As measured, unstrained Ta2O5 (phase not stated) has a band gap of 4.0 eV (approximate). With GGA-PBEsol, we obtain for ditantalum pentoxide (Ta2O5) [Pmm2] (biaxially strained by +3.6% in the (001) plane, cell otherwise fixed) a computed band gap of 1.8 eV.
With rev-vdW-DF2, we obtain for BaCdAsF [P4/nmm] (+3% uniaxial strain along [001], other dimensions held) a computed band gap of 0.9 eV.
With PET-OMat-S (machine-learned potential), we obtain for AuInO2 [P63/mmc] (+2.4% uniaxial strain along [11-20]) an average volume per atom of 16 A^3/atom.
With GGA-PBEsol, we obtain for K2Hg2PSb [P-6m2] a crystallographic density Dx of 5.673 g/cm3, an avg. NN distance rNN of 2.963 Å, an a-axis length of 4.623 Å, a cell parameter along the c axis of 9.998 Å and a ⟨d⟩ from the P site to its 3 NNs of 2.669 Å.
Calculations on magnesium monoxide (MgO) [P42/mnm] with PET-OMAD-S (machine-learned potential) yield a lowest ω_opt(Γ) (< 0 if imaginary) of 98.10 cm^-1.
Calculations on lead zirconium niobium oxide (Pb2ZrNbO6) [P4/mmm] ((001) plane strained biaxially by +1%) with SevenNet-0 (machine-learned potential) yield an E_strain of 2.761 meV atom⁻¹ and a half-trace of the in-plane stress tensor (compression negative) of 3.009 GPa.
With GGA-PBEsol, we obtain for ordered InSb0.25As0.75 [P3m1] (biaxially strained by +1.6% in the (0001) plane, cell otherwise fixed) an avg. NN distance rNN of 2.682 Å, a min. Sb–1NN distance of 2.785 Å and a first-shell Sb bond distance (max.) of 2.850 Å.
With EAM (force field), we obtain for the Zr-W-Mo compound ZrW2Mo [P2/m] a lowest ω_opt(Γ) (< 0 if imaginary) of 106.2 cm^-1.
Calculations on copper tantalum niobium sulfide (Cu2TaNbS6) [Pmc21] with rev-vdW-DF2 yield an average volume per atom of 20 A^3/atom.
With GGA-PBE, we obtain for magnesium zinc oxide (MgZn2O3) [P-3m1] (at 3 GPa) a lowest ω_opt(Γ) (< 0 if imaginary) of 115.5 cm^-1 and a one-third of the trace of the high-frequency dielectric tensor of 4.463.
Calculations on hafnium niobium oxide (Hf2NbO6) [P-3m1] ([0001] axis strained uniaxially by -3.6%) with MACE-MPA-0 (machine-learned potential) yield an average volume per atom of 11 A^3/atom.
Calculations on the Ba-Cu-Ga compound BaCu3Ga4 [P4/mmm] with RPBE yield a ΔEf of -0.2 eV/atom.
Calculations on zinc gallium aluminum oxide (Zn2Ga3AlO8) [R-3m] ((0001) plane strained biaxially by +1.5%) with GGA-PBEsol yield a computed band gap of 2.6 eV.
Calculations on ordered Ge0.2Si0.8C [I-4m2] (with the lattice vectors of SnSi4C5) with GGA-PBEsol yield an avg. NN distance rNN of 1.937 Å and a ⟨d⟩ from the Ge site to its 4 NNs of 1.996 Å.
In experiments on Mo (Im-3m), the volume is 15.58 Å³/atom (diffraction). With GGA-PBEsol, we obtain for fcc molybdenum an average volume per atom of 16 A^3/atom.
Calculations on GaAl2Sb2As [P3m1] ((10-10) plane strained biaxially by +2%) with HSE (remark: doubtful: the step to a band edge, which was taken from another method's bands, may not hold here) yield a computed direct band gap of 0.271 eV.
Calculations on a 2D sheet of ZrSSe (biaxial strain ε∥ = -1.5%) with GGA-PBEsol yield a conduction-band effective mass of 0.34 m_0.
Calculations on ZnV2O6 [C2] with GGA-PBEsol yield a b-axis lattice constant of 3.607 Å, a cell parameter along the c axis of 6.736 Å, a crystallographic density Dx of 3.652 g/cm3, an avg. NN distance rNN of 1.733 Å, a lattice parameter β (conventional cell) of 95.25 deg and a min. Zn–1NN distance of 1.909 Å.
Experimentally, Te (P3121) at ambient pressure has a volume of 33.94 Å³/atom (diffraction). Calculations on trigonal Te [P3121] (at 4.5 GPa) with LDA yield an average volume per atom of 29 A^3/atom.
Calculations on In4GeO8 [C2/m] with GGA-PBEsol yield an average volume per atom of 13 A^3/atom.
With GGA-PBE, we obtain for thulium cobalt antimonide (TmCo5Sb) [Pnma] a ΔEf of -0.2 eV/atom.
Calculations on a sheet of MoSSe (+1% biaxial strain in its plane) with GGA-PBE (remark: doubtful) yield an electron affinity χ of 4.6 eV.
Calculations on SrPbTi2O6 [Imm2] (on the lattice of BaSrTi2O6) with GGA-PBEsol yield an avg. NN distance rNN of 2.020 Å and a ⟨d⟩ from the Pb site to its 12 NNs of 2.804 Å.
With MACE-MPA-0 (machine-learned potential), we obtain for the Mg-Co-Sn compound MgCo6Sn6 [P6/mmm] a lowest ω_opt(Γ) (< 0 if imaginary) of -35.17 cm^-1.
Calculations on Zr2CN [P4/mmm] ([001] axis strained uniaxially by -3%) with MACE-MPA-0 (machine-learned potential) (remark: without LO-TO splitting) yield an ω_max(Γ) of 487 cm^-1.
With GGA-PBE, we obtain for yttrium scandium aluminum nitride (YSc2AlN4) [I4/mmm] an average volume per atom of 12 A^3/atom.
Calculations on lead tin sulfide (PbSnS2) [R-3m] with GGA-PBEsol (remark: without LO-TO splitting) yield an ω_max(Γ) of 227 cm^-1.
With PET-OMAD-S (machine-learned potential), we obtain for Mg5Ge3H [I4/mcm] a ΔEf of -0.2 eV/atom.
Calculations on ZrSiC2 [R3m] with PET-MAD-S 1.6 (machine-learned potential) (remark: doubtful: the cell is unstable against strain in DFT) yield a B0 of 157 GPa.
With LDA, we obtain for the Ta-Al compound TaAl5 [R-3c] (+2.25% uniaxial deformation along [0001], cell otherwise fixed) a density of states N(E) averaged over approximately EF ± 0.4 eV of 0.297 states/eV per atom and a uniaxial stress σ (positive in tension) of 5.822 GPa.
With LAK, we obtain for Ti2CGe MAX phase (remark: doubtful) a density of states N(E) averaged over approximately EF ± 0.2 eV of 0.384 states/eV per atom.
Calculations on HfSnS2Se2 [P3m1] ([11-20] axis strained uniaxially by -1.5%) with HSE yield a computed direct band gap of 2.096 eV.